crystal & symmetry & case & functional & mean atomic volume [Å³/atom] & measured \\
\hline
cubic Cu3GaN & #221 & - & DFT (PBEsol) & 12.0 & - \\
cubic AuCu2Ti & #216 & - & SevenNet-0 (machine-learned potential) & 14.6 & - \\
cubic NV & - & - & PW91 & 8.8 & volume = 8.79 Å³/atom (diffraction) \\
rock-salt LaSe & Fm-3m & at 3 GPa & PET-OMat-S (machine-learned potential) & 27.3 & LaSe (Fm-3m) at ambient pressure: volume = 27.82 Å³/atom (diffraction) \\
monoclinic O6Pb2SnTi & #14 & ε_biax = +1.5% in the (001) plane & PET-OMAD-S (machine-learned potential) & 12.9 & - \\
Mn3Fe3Ni4 & P4/mmm & - & PET-OMat-S (machine-learned potential) & 11.2 & - \\
orthorhombic MgO3Zn2 & #44 & - & DFT (PBE) & 12.3 & - \\
hcp Co & P63/mmc & +1.6% biaxial strain in the (0001) plane & DFT (PBEsol) & 10.6 & unstrained Co (P63/mmc): volume = 11.08 Å³/atom (diffraction) \\